{"formula": "Al8Mn4La", "sg": "I4/mmm", "case": "-1.5% biaxial strain parallel to (001)", "xc": "DFT (PBEsol)", "lattice constant a [Å]": 8.707, "lattice constant c [Å]": 5.165, "density [g/cm³]": 4.873, "mean distance to the nearest neighbour [Å]": 2.607, "shortest distance from La to its first shell of neighbours [Å]": 2.971, "longest distance from La to its first shell of neighbours [Å]": 3.338, "expt.": "unstrained Al8Mn4La (ThMn12 type, I4/mmm): a = 9.02, c = 5.16 Å"}
{"formula": "B2 AuCd", "sg": "Pm-3m", "xc": "DFT (PBE)", "volume [Å³/atom]": 19.4, "expt.": "volume 18.30 Å³/atom (diffraction)"}